According to PET-MAD-S 1.6 (machine-learned potential), BNbO$_{4}$ in I4$_{1}$/amd has a volume of 8.9 Å3/atom. As measured, BNbO4 (I41/amd) has a volume of 8.81 Å³/atom (diffraction). According to HSE06, MgCdZnTeSe$_{2}$ in C2 has a formation energy per atom of -0.91 eV per atom. According to PET-OMat-S (machine-learned potential), Ti2Ag2Cu2InAl in P-4m2 has a formation energy per atom of -0.09 eV per atom. According to PBEsol, WTaGe$_{2}$Si$_{2}$ in Amm2 has a polycrystalline longitudinal sound velocity of 6.136 km s⁻¹, a S-wave velocity of the polycrystalline material of 3.831 km s⁻¹ and an elastic Debye temperature θ$_{D}$ of 514.1 K. At the LDA level, WCo$_{2}$ in Cmcm shows a density of states within about 0.2 eV of the Fermi energy of 1.039 states/eV per atom. At the PBEsol level, K$_{2}$Ta$_{2}$SeS$_{3}$ in P3m1 shows an elastic Debye temperature θ$_{D}$ of 341.3 K. At the MACE-MPA-0 (machine-learned potential) level, ZrPtGe in F-43m (remark: without LO-TO splitting) shows a maximum zone-center phonon frequency (no LO-TO splitting) of 205 cm-1. According to HSE06, In$_{5}$P$_{2}$AsSb$_{2}$ in I$\bar{4}$m2 has a volume of 29.8 Å3/atom. At the EAM (force field) level, Mo$_{3}$Ni in Cmmm (remark: doubtful: it relaxed to a cell whose proportions differ from the given one's by over 8%) shows a lowest zone-center optical phonon frequency (negative if imaginary) of 83.08 cm-1. At the LDA level, Sn2Ge2Se3Te in Pm (remark: doubtful: it includes the strain energy of another functional's geometry) shows a formation energy per atom of -0.22 eV per atom. At the PBEsol level, rock-salt SrSe (-2.4% (001) biaxial strain) shows a volume of 28.5 Å3/atom. When unstrained SrSe (Fm-3m) is measured, the volume is 30.23 Å³/atom (diffraction). At the HSE12s level, GdCu$_{2}$In in Fm$\bar{3}$m shows a net spin moment of 1.79 μB per atom. At the MACE-MPA-0+D3(BJ) (machine-learned potential) level, Ca$_{3}$Sb$_{2}$S$_{4}$Te$_{2}$ in R$\bar{3}$m (-0.75% (0001) biaxial strain) (remark: without LO-TO splitting) shows a maximum zone-center phonon frequency (no LO-TO splitting) of 300 cm-1. According to r2SCAN, Mn$_{3}$Sn in Pm$\bar{3}$m (remark: not the ground state; without LO-TO splitting) has a maximum zone-center phonon frequency (no LO-TO splitting) of 186 cm-1. At the PBEsol level, pyrochlore Lu$_{2}$V$_{2}$O$_{7}$ in Fd$\bar{3}$m (ε = +2.4% along [110], all other strain components zero) (remark: without LO-TO splitting) shows a maximum zone-center phonon frequency (no LO-TO splitting) of 636 cm-1. According to r2SCAN, BaAu in R$\bar{3}$m has a bare in-plane plasma frequency ω$_{p}$,ab of 2.855 eV, a direction-averaged ρλ of 35.04 10⁻¹⁶ Ω m², a ρλ figure of merit for basal-plane transport of 33.89 10⁻¹⁶ Ω m² and a ρ$_{0λ}$ along c of 37.60 10⁻¹⁶ Ω m². According to LDA, Cd$_{4}$SeTe$_{3}$ in Pm has a theoretical min. direct gap of 0.203 eV. According to PBEsol, Sc$_{3}$ZnAl$_{2}$ in P4/mmm (+3% (110) biaxial strain) has a lowest zone-center optical phonon frequency (negative if imaginary) of 111.0 cm-1. According to PBEsol, Pd$_{6}$CuAu$_{2}$Zn$_{3}$ in Cmmm has a volume of 14.3 Å3/atom. At the r2SCAN level, La$_{2}$Ag$_{4}$ZnIn$_{3}$ in Amm2 (remark: without LO-TO splitting) shows a maximum zone-center phonon frequency (no LO-TO splitting) of 218 cm-1. According to PBEsol+DMFT, Hf2MnRh in P4/mmm (-1.6% uniaxial strain along [110]) has a largest screened d-shell local moment in the paramagnetic phase of 0.151 μB, a largest unscreened (instantaneous) d-shell local moment of 1.742 μB and an effective mass enhancement of 1.135. According to r2SCAN, BaAg$_{2}$HfSe$_{3}$S in P1 has a lowest zone-center optical phonon frequency (negative if imaginary) of 22.44 cm-1, a mean high-frequency relative permittivity of 6.327 and a mean long-wavelength refractive index of 2.515. According to PBEsol, TiVP in Pmmn has a volume of 13.2 Å3/atom. At the r2SCAN+SOC level, V$_{2}$GeC MAX phase shows a formation energy per atom of -0.57 eV per atom. According to BEEF-vdW, Ge$_{2}$S$_{3}$Te in P3m1 has a density of states within about 0.2 eV of the Fermi energy of 0.370 states/eV per atom. At the HSE06 level, MgCd$_{3}$O$_{4}$ in P$\bar{4}$3m (ε = +1.5% along [110], all other strain components zero) shows a nearest-neighbor distance averaged over all atoms of 2.076 Å, a shortest O–neighbor distance in the first coordination shell of 1.997 Å and a maximum first-shell O–neighbour separation r$_{max}$ of 2.207 Å. At the r2SCAN level, ScGaAlN$_{3}$ in P3m1 (under uniaxial strain of +1% in the [1$\bar{1}$00] direction) shows a mean transverse strain ε$_{trans}$ of -0.220 %. At the OFR2 level, ZrTiCu$_{4}$In$_{2}$ in P4/mmm shows a formation energy per atom of -0.21 eV per atom. According to PBEsol, Pb$_{2}$CaS$_{3}$ in P$\bar{3}$m1 (remark: without LO-TO splitting) has a maximum zone-center phonon frequency (no LO-TO splitting) of 262 cm-1. At the SG4 level, Sc$_{2}$AgGa in P4/mmm shows a density of states within about 0.2 eV of the Fermi energy of 0.927 states/eV per atom, a Voigt–Reuss–Hill shear modulus of 39.64 GPa, a VRH Young's modulus of 103.6 GPa, an elastic stiffness c11 of 162.4 GPa, an elastic stiffness c12 of 30.11 GPa and an elastic stiffness c13 of 75.81 GPa. According to HSE06, TiRu$_{2}$Al$_{3}$ in P4/mmm has a density of states within about 0.2 eV of the Fermi energy of 0.389 states/eV per atom. According to r2SCAN, SnSi$_{2}$Ge$_{2}$ in Cm has a directionally averaged hole effective mass (harmonic mean) of 0.120 m_0, a maximum zone-centre phonon frequency ω$_{max}$ of the modelled cell of 401.0 cm-1 and a ΔH$_{mix}$ relative to SnSi$_{4}$ (C2/m) and SnGe$_{4}$ (C2/m) of 10.42 meV per atom.